At the r2SCAN+D3(BJ) level, Hg2SbPO4I2 (space group Pm) shows a ΔE_f of -0.9 eV/atom.

According to BEEF-vdW, Ti3S2Te4 (space group P3m1) (at 6 GPa) (remark: doubtful: the average over energy may be far from the value at the Fermi level itself, and can even change the other way) has a density of states within about 0.2 eV of the Fermi energy of 0.466 states/eV per atom.

At the PET-OMat-S (machine-learned potential) level, Ir₂Si₃ (space group P6₃/mmc) shows a VRH shear modulus G of 56.70 GPa, an E_Hill of 154.5 GPa, an elastic modulus C11 of 234.8 GPa, an elastic modulus C12 of 182.6 GPa, an elastic modulus C13 of 116.8 GPa and an elastic modulus C33 of 390.2 GPa.

Experiment gives unstrained Ni3In (P63/mmc) a band gap of 0 eV (a metal, no gap). At the HSE06 level, Ni₃In (space group Pm3̄m) (+2% uniaxial strain along [110]) shows a calculated electronic band gap of 0.0 eV.

At the BLYP level, indium oxide (In₂O₃) (space group P6₃/mmc) (at 4 GPa) shows a min. optical phonon freq. at Γ (imag. as negative) of 44.78 cm^-1.

At the PET-MAD-S 1.6 (machine-learned potential) level, Ge₃C (space group P3m1) shows a min. optical phonon freq. at Γ (imag. as negative) of 92.33 cm^-1.

According to HISS, Mo₂O₂IBr₃ (space group P1) (remark: doubtful) has a maximum site-projected spin moment of 1.129 Bohr magnetons.

At the MACE-MPA-0 (machine-learned potential) level, SrMg2Au (space group Cmcm) shows a cell volume per atom of 27 Å3/atom.

At the PBEsol level, SnCo₃Ge₂ (space group P6/mmm) shows an elastic modulus C33 of 324.2 GPa, an elastic modulus C44 of 88.25 GPa, a Poisson's ratio from the Hill-averaged bulk and shear moduli of 0.253, a longitudinal sound velocity v_l (polycrystalline) of 5.966 km s⁻¹, a transverse sound velocity v_t of the polycrystalline aggregate of 3.433 km s⁻¹ and a Debye temperature from elastic constants of 469.1 K.

According to PBEsol, Ti₂Al₂CN (space group Imm2) has a cell volume per atom of 12 Å3/atom.

According to HSEsol, KLa₂RuO₆ (space group C2/m) (remark: not the ground state) has a cell volume per atom of 15 Å3/atom.

As measured, BaSi2 (orthorhombic, Pnma) has a highest zone-centre phonon of 486 cm⁻¹ (film, Raman microscopy). According to r²SCAN, orthorhombic BaSi2 (space group Pnma) (+0.5% uniaxial strain along [001]) (remark: without LO-TO splitting) has a highest phonon wavenumber at q = 0 (without LO–TO splitting) of 506 cm^-1.

At the r²SCAN level, Hf₂ZrTa₃Ti₆ (space group Cmmm) shows a calculated electronic band gap of 0.0 eV.

According to HSE12s, PdNi₃Si₄ (space group Amm2) (+1% biaxial strain in the (100) plane) has a calculated electronic band gap of 0.0 eV.

At the LDA (VWN) level, SrMg₂PtGe (space group I4mm) shows a density of states within about 0.2 eV of the Fermi energy of 0.449 states/eV per atom.

At the HSE06 level, Mg₂Zn₄TeSSe₄ (space group C2/m) shows a cell volume per atom of 20 Å3/atom.

According to PBEsol+D3(BJ), CaMgZn₂Al₂ (space group P3̄m1) has a cell volume per atom of 18 Å3/atom.

According to MACE-MPA-0 (machine-learned potential), NbNi3Al4 (space group Pm) has a VRH shear modulus G of 63.16 GPa, an E_Hill of 166.2 GPa, a Poisson's ratio from the Hill-averaged bulk and shear moduli of 0.316, a longitudinal sound velocity v_l (polycrystalline) of 6.374 km s⁻¹, a transverse sound velocity v_t of the polycrystalline aggregate of 3.309 km s⁻¹ and a Debye temperature from elastic constants of 462.4 K.

At the r²SCAN level, PbAg2Se2 (space group P-3m1) shows a bulk modulus B of 57 GPa.

At the rVV10 level, PdGe₂TeS₄Se (space group P1) (remark: doubtful: the gap is so narrow that the bands may be crossed or inverted) shows a calculated electronic band gap of 0.1 eV.

As measured, unstrained GaN (zincblende, F-43m) has a static permittivity of 9.4 (300 K). According to PBEsol+D3(BJ), zinc-blende GaN (space group F-43m) (+1.5% shear strain between [110] and [001]) has a static relative permittivity of 10.

At the OFR2 level, Ni2GeSi (space group Pmc21) shows a density of states within about 0.2 eV of the Fermi energy of 0.264 states/eV per atom.

At the PBEsol on HSE06 bands + SOC level, B₂NP (space group Pmn2₁) shows a one-third of the trace of the electron mobility tensor at room temperature of 238.6 cm2/V·s and a direction-averaged hole drift mobility at room temperature of 716.4 cm2/V·s.

According to HSE06, LaMn₂Ge₂N (space group Cmmm) (+1% biaxial strain in the (001) plane) (remark: doubtful: this method may have relaxed the cell to another structure than the given one) has a net magnetization of 0.1 μB per atom.

At the WC level, Rh₂Sn₃Si (space group Fmm2) (remark: doubtful: it includes the strain energy of another functional's geometry) shows a ΔE_f of -0.4 eV/atom.

At the PBEsol level, Mg₂HfZrAu₄ (space group P4/mmm) shows a density of states within about 0.2 eV of the Fermi energy of 0.489 states/eV per atom, a VRH shear modulus G of 39.59 GPa, an E_Hill of 108.0 GPa, an elastic modulus C11 of 198.3 GPa, an elastic modulus C12 of 80.73 GPa and an elastic modulus C13 of 118.4 GPa.

According to HSE06, BaMgCu₂ (space group C2/m) has a density of states within about 0.4 eV of the Fermi energy of 0.445 states/eV per atom.

Experimentally, Cd0.75Hg0.25Te (alloy, F-43m) has an optical gap of 1.15 eV (film, electrodeposited as x = 0.72, annealed at 300 C with Hg loss, optical absorption). At the GAM level, Cd₃HgTe₄ (space group R3m) shows a calculated lowest direct bandgap of 0.277 eV.

At the LDA level, KGaGeSeS₃ (space group P1) shows a cell volume per atom of 26 Å3/atom.

At the PET-MAD-S 1.6+D3(BJ) (machine-learned potential) level, Na₃Sc₂AlSb₃H₃ (space group R3) shows a cell volume per atom of 22 Å3/atom.

At the PBEsol level, ScAuSn (space group P6₃mc) shows a bulk resistivity × MFP, c direction of 94.23 10⁻¹⁶ Ω m².

According to WC, ZrScRu₂Co₄C₂ (space group I4/mmm) has a calculated electronic band gap of 0.0 eV.